[HSE06 hybrid DFT] CuBS₂ (space group I-42d), Zr-for-Cu substitution, 1 out of 10 (remark: doubtful: the moment doesn't fit the electron count, so bands are partly filled on this k-mesh): computed widest gap near the Fermi level = 1.387 eV, computed gap between filled and empty levels = 0.000 eV, net spin moment of the cell = 2.25 μB, largest spin moment on one atom = 1.130 μB; vs expt.: CuBS2 (I-42d): optical gap 3.61 eV (at an unstated temperature, by diffuse reflectance, on a powder)
[HSE06 hybrid DFT] Ga2SSe2 (space group I41md), Ge substituting for Ga, 1 in 12 (remark: doubtful: the run may have ended in a false, metastable or unconverged electronic or spin state): computed widest gap near the Fermi level = 1.318 eV, computed gap between filled and empty levels = 0.000 eV, net spin moment of the cell = 0.000 μB, largest spin moment on one atom = 0.000 μB
[HSE06 hybrid DFT] ZnAl₄GeN₆ (space group Cm): computed widest gap near the Fermi level = 4.341 eV, computed gap between filled and empty levels = 4.341 eV
[SCAN0] pyrite-type GeN₂ (space group Pa-3): computed widest gap near the Fermi level = 4.966 eV, computed gap between filled and empty levels = 4.966 eV
[PBEsol+D3(BJ)] Al₅NP₄ (space group I-4), neutral P vacancy defect, supercell of 30 atoms: computed widest gap near the Fermi level = 0.808 eV, computed gap between filled and empty levels = 0.000 eV
[MGGAC] Ge₄SeTe₃ (space group Cm), Sb-for-Te substitution (site 2 of 2), 1 out of 9: computed widest gap near the Fermi level = 0.220 eV, computed gap between filled and empty levels = 0.000 eV
[HSE06 hybrid DFT] chalcopyrite CdSiAs2 (space group I-42d), Ga substituting for Cd, 25% Ga: computed widest gap near the Fermi level = 0.506 eV, computed gap between filled and empty levels = 0.000 eV; vs expt.: undoped CdSiAs2 (chalcopyrite, I-42d): band gap 1.6 eV (298 K)
[RS-DDH] iron disilicide (space group Cmce): computed widest gap near the Fermi level = 1.166 eV, computed gap between filled and empty levels = 1.166 eV; vs expt.: band gap 0.85 eV (β, direct)